DFT results

| compound | space group | functional | result | experiment |
|---|---|---|---|---|
| triclinic Cs5CI4 | P-1, No. 2 | r2SCAN meta-GGA | bulk modulus 11 GPa | - |
| hexagonal ZnHf2O5 | P63/mmc, No. 194 | r2SCAN meta-GGA | density 7.80 g/cm³; energy above competing phases 276 meV/atom; cohesive energy 6.53 eV/atom | - |
| monoclinic In4C3H10SF12 | Cm, No. 8 | r2SCAN meta-GGA | magnetic moment 0.00 μB per atom | - |
| tetragonal Co9Si4B2(110) surface | I-42m, No. 121 | r2SCAN meta-GGA | surface energy 2.41 J/m² | - |
| LaGa3O6 | C2/c | r2SCAN meta-GGA | formation energy -2.51 eV per atom | - |
| triclinic Mg2Sc2Te5 | P-1, No. 2 | r2SCAN+rVV10 | volume 28.2 Å³ per atom | - |
| Cu2ZrGeO6 | C2/c | r2SCAN meta-GGA | density 5.25 g/cm³; cohesive energy 5.30 eV/atom | - |
| monoclinic SrFe2O4 | P21, No. 4 | r2SCAN+U | volume 14.9 Å³ per atom | SrFe2O4 (P21/c): volume 14.32 Å³/atom (diffraction) |
| monoclinic Nb2SiO7 | P2, No. 3 | r2SCAN+rVV10 | magnetic moment 0.00 μB per atom | - |
| monoclinic Sc3O5 | Pc, No. 7 | r2SCAN meta-GGA | magnetic moment 0.00 μB per atom | - |
| orthorhombic In2GeSe5 | Cmc21, No. 36 | r2SCAN+rVV10 | volume 28.1 Å³ per atom | - |
| orthorhombic MnMoN | Pmn21, No. 31 | r2SCAN meta-GGA | magnetic moment 0.00 μB per atom | - |